r²SCAN+D3(BJ) gives W2HfVS8 in Pma2 (2 + 2 superlattice) (remark: doubtful: the average over energy may be far from the value at the Fermi level itself, and can even change the other way) a density of electronic states g(E) within roughly 0.4 eV on either side of the Fermi level of 0.460 states/eV per atom.
DFT-r2SCAN predicts that Cu2 Pd3 Sb1 in Cmmm, No. 65 has an average volume per atom of 15 Å³/atom.
PET-OMat-S (machine-learned potential) gives TiS in P63/mmc an average volume per atom of 15 Å³/atom. When it is measured, the volume is 15.18 Å³/atom (diffraction).
DFT-r2SCAN predicts that ordered In0.5Ga0.5As in P3m1, No. 156 ((3,3) superlattice) has an average volume per atom of 26 Å³/atom.